Formula, Symmetry, Method, Computed band-gap energy [eV], experiment
HfSe3, P21/m, evGW0, 1.31, band gap 1.02 eV
LiY₂Si₂, No. 127, r2SCAN, 0.00, -
ScInS₃, No. 36, DD-r2SCANH with spin-orbit coupling, 3.03, -
Zr₂Te₃, No. 12, r2SCAN, 0.00, -
CuHg₂BS₄, No. 121, HSE06, 1.39, -
Zn2Sn2Sb3As, C2, HSE06, 0.46, -
Si₂(CN₂)N₂, No. 41, HSE06, 5.77, -
Ti₃GeO₈, No. 121, HSE06, 4.32, -
ordered ZnTe₀.₇₅S₀.₂₅, No. 160, r2SCAN, 0.93, -
K2ZnTe2, Ibam, DD-r2SCANH with spin-orbit coupling, 3.32, "band gap 3.0 eV (powder, optical)"
PbZrO₄, No. 88, HSE06, 2.97, -
monoclinic lutetium(III) oxide, -, HSE06, 5.69, "Lu2O3 (cubic, Ia-3): band gap 5.8 eV"
barium tritelluride, No. 113, HSE06, 1.50, -
Na₂Si₂S₅, No. 63, HSE06, 4.50, -
Li3YS3, R-3, HSE06, 3.98, -
V2O5, Pnma, GW (G0W0@r2SCAN), 3.70, V2O5 (Pmmn): band gap 2.1 eV